We ran SevenNet-0 (machine-learned potential) on Ti$_{3}$W$_{2}$V [No. 123] (remark: not the ground state) and found that its average volume per atom is 16 Å3/atom. We ran DSH on CdZn$_{2}$S$_{3}$ [No. 119] and found that its theoretical bandgap is 3.2 eV. When TiMoSi$_{2}$ [No. 25] is calculated with PBEsol+DMFT, the largest persistent d-electron local moment in the paramagnet is 0.083 μB, the highest instantaneous on-site magnetic moment of the d electrons is 1.725 μB and the quasiparticle mass enhancement factor m*/m$_{b}$ is 1.104. We ran rVV10 on TiPtS$_{2}$Se$_{2}$ [No. 164] and found that its average volume per atom is 21 Å3/atom. When HfTi$_{2}$Au$_{2}$NiAl$_{3}$ [No. 38] is calculated with MACE-MPA-0 (machine-learned potential), the bulk modulus B is 135 GPa. We ran HSE12 on Pb$_{2}$CdS$_{2}$Se [No. 156] (remark: doubtful) and found that its effective mass of electrons is 0.19 m_0. We ran r²SCAN+D3(BJ) on ZnGeO$_{3}$ ilmenite and found that its average high-frequency dielectric constant is 4.009, its static refractive index n(0) averaged over directions is 2.002 and its optical birefringence (extraordinary minus ordinary) is -0.043. We ran EAM (force field) on WTa$_{3}$ [No. 65] and found that its average volume per atom is 17 Å3/atom. When LaYRuPd [F-43m] is calculated with OFR2, the E$_{f}$ is -0.5 eV atom⁻¹. We ran r2SCAN meta-GGA on Ru$_{7}$Rh [No. 35] and found that its electrical resistivity at 300 K is 10 micro-ohm cm. We ran DFT-LDA on GaB$_{3}$AsBi$_{3}$ [No. 8] and found that its density of states within about 0.4 eV of the Fermi energy is 0.051 states/eV per atom. When ordered In$_{0.75}$Al$_{0.25}$P [No. 160] is calculated with PET-OMAD-S (machine-learned potential), the average lattice thermal conductivity at 300 K is 28.15 W m⁻¹ K⁻¹, the in-plane (⊥ c) lattice thermal conductivity at 300 K is 32.52 W m⁻¹ K⁻¹ and the average κ$_{L}$ at 300 K (isotopically pure) is 28.26 W m⁻¹ K⁻¹. When Zn$_{2}$As$_{2}$O$_{7}$ [No. 12] is calculated with PET-OMat-S (machine-learned potential) (remark: without LO-TO splitting), the maximum zone-center phonon frequency (no LO-TO splitting) is 922 1/cm. We ran HSE06 hybrid DFT on Ta$_{3}$MoW$_{4}$ [No. 65] and found that its density of states within about 0.2 eV of the Fermi energy is 0.430 states/eV per atom. We ran r2SCAN meta-GGA on NaBaSb [No. 216] and found that its theoretical direct band gap is 1.849 eV. We ran HSE06 hybrid DFT on ordered CaS$_{0.5}$Se$_{0.5}$ [No. 123] and found that its theoretical direct band gap is 3.212 eV. We ran optB88-vdW on ordered YTe$_{0.5}$Se$_{0.5}$ [No. 99] and found that its E$_{f}$ is -1.6 eV atom⁻¹. We ran HSE06 hybrid DFT on Al1 Bi3 In2 [No. 8] and found that its E$_{f}$ is 0.1 eV atom⁻¹. When MgLa$_{2}$ [No. 139] is calculated with r2SCAN meta-GGA, the average volume per atom is 33 Å3/atom. We ran MACE-MPA-0 (machine-learned potential) on Pb3MgS4 [Amm2] and found that its E$_{f}$ is -0.7 eV atom⁻¹. When ordered PbGe$_{0.5}$Sn$_{0.5}$ [No. 156] is calculated with DFT (PBEsol), the density of states within about 0.2 eV of the Fermi energy is 0.198 states/eV per atom. We ran r2SCAN meta-GGA on BiInO3 [Pna21] (+1.5% biaxial strain in the (010) plane) and found that its elastic strain energy is 3.373 meV atom⁻¹ and its mean in-plane stress (negative in compression) is 2.499 GPa. Experiment gives K2S (Fm-3m) a volume of 33.65 Å³/atom (diffraction). When K$_{2}$S [No. 225] is calculated with mBEEF, the average volume per atom is 34 Å3/atom. When Zr$_{6}$NiInGa [No. 174] is calculated with PET-OMat-S (machine-learned potential), the average volume per atom is 21 Å3/atom.